Simulation summary

* In₅AuTe₈ (P-42m, #111): r2SCAN+rVV10 ΔEf -0.38 eV/atom
* ZrTiO₄ (zirconium titanate) (I4₁/amd, #141): r2SCAN+U ΔEf -3.46 eV/atom; vs measured: ZrTiO4 (orthorhombic alpha-PbO2 type, disordered, Pbcn): formation enthalpy = -2015 kJ/mol (powder, 298 K, oxide-melt solution calorimetry with tabulated oxide enthalpies)